| Formula | Symmetry | Theory | Remark | Result | lab value |
|---|---|---|---|---|---|
| AgAlSe₂ | P4̄m2 | HSE06 | - | volume 24.7 Å³ per atom | AgAlSe2 (I-42d): volume 23.83 Å³/atom (diffraction) |
| ScAlTa2O8 | I-4 | HSE06 | - | theoretical direct band gap 5.154 eV | - |
| CoNi7Si2Ge2 | Pm | vdW-DF2 | - | near-Fermi-level density of states (DOS, window half-width ≈ 0.4 eV) 0.453 states/eV per atom | - |
| UNiGa | P6̄2m | r²SCAN | doubtful | ΔHf -0.40 eV per atom | - |